MgIr3V2 [P4/mmm] | PBEsol | elastic stiffness constant C33 285.7 GPa | elastic stiffness constant C44 130.8 GPa | direction-averaged Drude plasma frequency 5.738 eV | basal-plane Drude plasma energy ħω_p 6.110 eV | Drude plasma frequency for light polarized along c 4.908 eV | product of resistivity and electron mean free path, averaged over directions 7.500 10⁻¹⁶ Ω m²
La2BiSb [P4/mmm] | PBEsol | elastic stiffness constant C33 139.5 GPa | elastic stiffness constant C44 17.15 GPa | ν (Hill average) 0.271 | vL (polycrystal) 3.591 km/s | transverse elastic wave velocity in the polycrystal 2.013 km/s | Debye temperature from elastic wave velocities 205.1 K
ordered In0.2Ga0.8P0.2Sb0.8 [I-4] | PBEsol | elastic stiffness constant C33 85.03 GPa | elastic stiffness constant C44 39.55 GPa | ν (Hill average) 0.258 | empirical Vickers hardness estimate 4.752 GPa | vL (polycrystal) 4.191 km/s | transverse elastic wave velocity in the polycrystal 2.394 km/s
Ba2IrZnN [P4/mmm] | HISS | elastic stiffness constant C33 333.5 GPa | elastic stiffness constant C44 23.82 GPa | ν (Hill average) 0.279 | vL (polycrystal) 3.893 km/s | transverse elastic wave velocity in the polycrystal 2.156 km/s | Debye temperature from elastic wave velocities 243.4 K
Ta2Ge [I4/mcm] | PBEsol | elastic stiffness constant C33 287.3 GPa | elastic stiffness constant C44 119.5 GPa | ν (Hill average) 0.306 | vL (polycrystal) 4.859 km/s | transverse elastic wave velocity in the polycrystal 2.569 km/s | Debye temperature from elastic wave velocities 335.8 K
AgPd5Si [P4/mmm] | HSE06 | elastic stiffness constant C33 209.3 GPa | elastic stiffness constant C44 42.76 GPa | ν (Hill average) 0.362 | vL (polycrystal) 4.593 km/s | transverse elastic wave velocity in the polycrystal 2.134 km/s | Debye temperature from elastic wave velocities 287.4 K
CuPtHf4 [P4/mmm] | HSE06 | elastic stiffness constant C33 173.0 GPa | elastic stiffness constant C44 60.42 GPa | ν (Hill average) 0.311 | vL (polycrystal) 3.901 km/s | transverse elastic wave velocity in the polycrystal 2.043 km/s | Debye temperature from elastic wave velocities 253.8 K
BaAgAs [P-6m2] | PBEsol | elastic stiffness constant C33 80.37 GPa | elastic stiffness constant C44 23.72 GPa | ν (Hill average) 0.256 | vL (polycrystal) 3.773 km/s | transverse elastic wave velocity in the polycrystal 2.162 km/s | Debye temperature from elastic wave velocities 238.8 K
TiSiS4 [I41/amd] | PBEsol | elastic stiffness constant C33 261.6 GPa | elastic stiffness constant C44 51.14 GPa | highest Γ-point phonon frequency of the simulation cell 587.7 cm⁻¹ | ν (Hill average) 0.287 | vL (polycrystal) 7.164 km/s | transverse elastic wave velocity in the polycrystal 3.913 km/s
MoZrN [P31m] | PBEsol | elastic stiffness constant C33 419.5 GPa | elastic stiffness constant C44 137.3 GPa | ν (Hill average) 0.268 | vL (polycrystal) 7.245 km/s | transverse elastic wave velocity in the polycrystal 4.081 km/s | Debye temperature from elastic wave velocities 568.1 K
InB2N2P [I-4m2] | r2SCAN | elastic stiffness constant C33 394.9 GPa | elastic stiffness constant C44 105.4 GPa | ν (Hill average) 0.249 | empirical Vickers hardness estimate 17.35 GPa | vL (polycrystal) 8.290 km/s | transverse elastic wave velocity in the polycrystal 4.790 km/s
Mg2Ba2P2O [I4/mmm] | PBEsol | elastic stiffness constant C33 64.77 GPa | elastic stiffness constant C44 21.78 GPa | ν (Hill average) 0.206 | vL (polycrystal) 4.562 km/s | transverse elastic wave velocity in the polycrystal 2.776 km/s | Debye temperature from elastic wave velocities 326.7 K
Y4La [I4/m] | PBEsol | elastic stiffness constant C33 57.29 GPa | elastic stiffness constant C44 33.70 GPa | direction-averaged Drude plasma frequency 3.267 eV | basal-plane Drude plasma energy ħω_p 2.938 eV | Drude plasma frequency for light polarized along c 3.841 eV | product of resistivity and electron mean free path, averaged over directions 14.35 10⁻¹⁶ Ω m²
Rh6BaSi4 [P-6m2] | PBEsol | elastic stiffness constant C33 288.4 GPa | elastic stiffness constant C44 101.4 GPa | ν (Hill average) 0.302 | vL (polycrystal) 5.936 km/s | transverse elastic wave velocity in the polycrystal 3.159 km/s | Debye temperature from elastic wave velocities 427.6 K
PtSrSi3 [I4mm] | r2SCAN | elastic stiffness constant C33 189.2 GPa | elastic stiffness constant C44 67.94 GPa | ν (Hill average) 0.272 | vL (polycrystal) 5.278 km/s | transverse elastic wave velocity in the polycrystal 2.956 km/s | Debye temperature from elastic wave velocities 370.2 K; vs experiment: Debye temperature 343 K (polycrystal, calorimetric, low-temperature heat capacity)
ordered LiGa0.5Al0.5Se2 [I-42m] | PBEsol | elastic stiffness constant C33 55.81 GPa | elastic stiffness constant C44 16.18 GPa | ν (Hill average) 0.322 | vL (polycrystal) 4.056 km/s | transverse elastic wave velocity in the polycrystal 2.078 km/s | Debye temperature from elastic wave velocities 245.0 K
Cs3NbSe3Te [R3m] | PBEsol | elastic stiffness constant C33 29.50 GPa | elastic stiffness constant C44 11.14 GPa | highest Γ-point phonon frequency of the simulation cell 316.1 cm⁻¹ | ν (Hill average) 0.308 | vL (polycrystal) 2.143 km/s | transverse elastic wave velocity in the polycrystal 1.129 km/s
GaIn2N2As [P3m1] | PBEsol | elastic stiffness constant C33 186.5 GPa | elastic stiffness constant C44 33.93 GPa | ν (Hill average) 0.333 | empirical Vickers hardness estimate 5.843 GPa | vL (polycrystal) 4.950 km/s | transverse elastic wave velocity in the polycrystal 2.475 km/s
MgSnTeO6 [P312] | PBEsol | elastic stiffness constant C33 138.2 GPa | elastic stiffness constant C44 46.55 GPa | ν (Hill average) 0.284 | vL (polycrystal) 5.853 km/s | transverse elastic wave velocity in the polycrystal 3.217 km/s | Debye temperature from elastic wave velocities 468.5 K
zinc metagermanate (ZnGeO3) [R-3c] | PBEsol | elastic stiffness constant C33 134.2 GPa | elastic stiffness constant C44 27.60 GPa | ν (Hill average) 0.364 | vL (polycrystal) 5.520 km/s | transverse elastic wave velocity in the polycrystal 2.551 km/s | Debye temperature from elastic wave velocities 384.6 K
AlTi4O2S [P-6m2] | HSE12s | elastic stiffness constant C33 339.8 GPa | elastic stiffness constant C44 146.1 GPa | ν (Hill average) 0.236 | vL (polycrystal) 8.493 km/s | transverse elastic wave velocity in the polycrystal 4.992 km/s | Debye temperature from elastic wave velocities 716.9 K
LaAu2Zn3 [P6/mmm] | PBEsol | elastic stiffness constant C33 174.4 GPa | elastic stiffness constant C44 40.64 GPa | direction-averaged Drude plasma frequency 5.234 eV | basal-plane Drude plasma energy ħω_p 4.865 eV | Drude plasma frequency for light polarized along c 5.902 eV | product of resistivity and electron mean free path, averaged over directions 12.14 10⁻¹⁶ Ω m²
CaYCo2Ge2 [P-3m1] | PBEsol | elastic stiffness constant C33 76.78 GPa | elastic stiffness constant C44 45.97 GPa | ν (Hill average) 0.324 | vL (polycrystal) 4.684 km/s | transverse elastic wave velocity in the polycrystal 2.389 km/s | Debye temperature from elastic wave velocities 303.2 K
B3N2P [I-4m2] | vdW-DF3-opt1 | elastic stiffness constant C33 558.6 GPa | elastic stiffness constant C44 288.8 GPa | ν (Hill average) 0.142 | empirical Vickers hardness estimate 37.85 GPa | vL (polycrystal) 13.51 km/s | transverse elastic wave velocity in the polycrystal 8.725 km/s